We ran DFT-r2SCAN on In4GaAs2Bi3 (space group I-4m2) and found that its volume per atom is 32.9 Å3/atom.
We ran r²SCAN+D3(BJ) on trigonal Se (space group P3_221) (+1% biaxial strain parallel to (11-20)) and found that its calculated bandgap energy is 0.59 eV. Experiment gives unstrained Se (hexagonal selenium, P3121) a band gap of 1.8 eV (quoted experimental value).